DFT results

InTeI [P2₁/c, No. 14] | PBE+D3(BJ) | volume per atom: 37.7 Å³ per atom [measured: volume = 38.96 Å³/atom (diffraction)]
In₄CuMgS₈ [F4̄3m, No. 216] | LDA | volume per atom: 20.9 Å³ per atom
SnAlLi₂Sr₂ [P6₃mc, No. 186] | GGA-PBEsol | volume per atom: 27.5 Å³ per atom
SnGeTe2 [Cm] | GGA-PBEsol | volume per atom: 28.4 Å³ per atom
zinc blende Si₀.₅Ge₀.₅ | MACE-MPA-0 (machine-learned potential) | volume per atom: 21.7 Å³ per atom
ordered SiSe₀.₅S₁.₅ [C2, No. 5] | GGA-PBEsol | volume per atom: 22.6 Å³ per atom
SnSiO4 [Pnc2] | rigid-ion Morse (force field) (remark: doubtful: it relaxed to a cell whose proportions differ from the given one's by over 8%) | volume per atom: 10.5 Å³ per atom
Sr2PbBaHF7 [Pm] | GGA-PBEsol | volume per atom: 17.1 Å³ per atom